GGA-PBE predicts that Hf₃N₂ [R3m] has a density of 13.38 g cm⁻³, a mean NN distance of 2.252 angstrom, a lattice parameter a of 3.190 angstrom, a c-axis length of 23.80 angstrom and a mean first-shell distance at the Hf site of 2.271 angstrom. GGA-PBE predicts that TiTaCoAl [Pmmm] has a density of 8.792 g cm⁻³, a mean NN distance of 2.689 angstrom, a lattice parameter a of 3.601 angstrom, a b lattice parameter of 3.995 angstrom, a c-axis length of 4.131 angstrom and a mean Ta-site bond distance (CN = 14) of 2.887 angstrom. r2SCAN meta-GGA predicts that ZrNb₂N₃ [P4/mmm] has a density of 7.900 g cm⁻³, a mean NN distance of 2.211 angstrom, a lattice parameter a of 3.157 angstrom, a c-axis length of 13.45 angstrom and a mean Zr-site bond distance (CN = 6) of 2.239 angstrom. GGA-PBEsol predicts that CsCl-type FeSi has a density of 6.739 g cm⁻³, a mean NN distance of 2.377 angstrom, a lattice parameter a of 2.745 angstrom and a minimum distance from Fe to any other atom of 2.377 angstrom. Experiment gives FeSi (Pm-3m) a = 2.77 Å (film, X-ray diffraction). Experiment gives FeSi (fersilicite, P213) a density of 6.18 g/cm³ (calculated from unit cell, X-ray density). GGA-PBEsol gives Ni₃Au₃Sn₂ [Pmm2] a density of 13.38 g cm⁻³, a mean NN distance of 2.664 angstrom, a lattice parameter a of 4.373 angstrom, a b lattice parameter of 5.741 angstrom, a c-axis length of 4.964 angstrom and a mean Au-site bond distance (CN = 12) of 2.831 angstrom. GGA-PBE gives Sc₂InBN₄ [P2/m] a density of 4.244 g cm⁻³, a mean NN distance of 1.765 angstrom, a lattice parameter a of 5.484 angstrom, a b lattice parameter of 3.400 angstrom, a c-axis length of 5.760 angstrom and an angle between the a and c axes of the conventional cell of 98.34 °. r2SCAN meta-GGA gives WPdGe [P4/nmm] a density of 12.49 g cm⁻³, a mean NN distance of 2.598 angstrom, a lattice parameter a of 3.807 angstrom, a c-axis length of 6.654 angstrom and a mean W-site bond distance (CN = 12) of 2.763 angstrom. GGA-PBEsol predicts that NbMoCSi [P3m1] has a density of 7.337 g cm⁻³, a mean NN distance of 2.292 angstrom, a lattice parameter a of 2.973 angstrom, a c-axis length of 6.768 angstrom and a mean Nb-site bond distance (CN = 3) of 2.256 angstrom. GGA-PBE predicts that ordered AlP₀.₅Sb₀.₅ [R3m] has a density of 3.401 g cm⁻³, a mean NN distance of 2.468 angstrom, a lattice parameter a of 4.140 angstrom, a c-axis length of 20.40 angstrom and a mean Al-site bond distance (CN = 4) of 2.544 angstrom. GGA-PBE predicts that CoTiAl₂ [P4/mmm] has a density of 4.808 g cm⁻³, a mean NN distance of 2.560 angstrom, a lattice parameter a of 2.836 angstrom, a c-axis length of 6.904 angstrom and a mean Ti-site bond distance (CN = 8) of 2.839 angstrom. r2SCAN meta-GGA gives W3Sb7 [Im-3m] a density of 10.44 g cm⁻³, a mean NN distance of 2.816 angstrom, a lattice parameter a of 9.629 angstrom and a mean W-site bond distance (CN = 9) of 2.849 angstrom. GGA-PBE gives Mo [P6₃/mmc] a density of 9.872 g cm⁻³, a mean NN distance of 2.759 angstrom, a lattice parameter a of 2.759 angstrom, a c-axis length of 4.896 angstrom and a mean Mo-site bond distance (CN = 12) of 2.840 angstrom. As measured, Mo (bcc, Im-3m) has a density of 10.2 g/cm³ (298 K). PBE+D3(BJ) predicts that HfPtSe4 [P-3m1] has a density of 8.505 g cm⁻³, a mean NN distance of 2.593 angstrom, a lattice parameter a of 3.721 angstrom, a c-axis length of 11.23 angstrom and a mean Hf-site bond distance (CN = 6) of 2.673 angstrom. PBE+D3(BJ) predicts that Ga4Se3S [P3m1] has a density of 4.814 g cm⁻³, a mean NN distance of 2.436 angstrom, a lattice parameter a of 3.727 angstrom, a c-axis length of 15.71 angstrom and a mean Ga-site bond distance (CN = 4) of 2.444 angstrom. GGA-PBE predicts that Mo₂Ru [Fm3̄m] has a density of 9.123 g cm⁻³, a mean NN distance of 2.587 angstrom, a lattice parameter a of 5.975 angstrom and a mean Ru-site bond distance (CN = 8) of 2.587 angstrom. GGA-PBE gives Ga4AsPSb2 [Pm] a density of 5.032 g cm⁻³, a mean NN distance of 2.489 angstrom, a lattice parameter a of 5.895 angstrom, a b lattice parameter of 4.187 angstrom, a c-axis length of 8.401 angstrom and an angle between the a and c axes of the conventional cell of 90.04 °.